## cubic LiCu₂Zn [No. 225]
PBEsol results
average volume per atom: 12.0 Å³/atom

## wurtzite CdO [No. 186]
PET-OMAD-S (machine-learned potential) results
remark: without LO-TO splitting
highest Γ-point phonon frequency: 419 cm-1
experiment: CdO (rocksalt, Fm-3m): highest zone-centre phonon 262 cm⁻¹ (infrared measurements)

## B2 LiAg
PBEsol results
average volume per atom: 15.0 Å³/atom
experiment: volume 15.90 Å³/atom (diffraction)

## rock-salt HfC [Fm-3m]
PBE results
bulk modulus: 241 GPa
experiment: bulk modulus 241 GPa (298 K)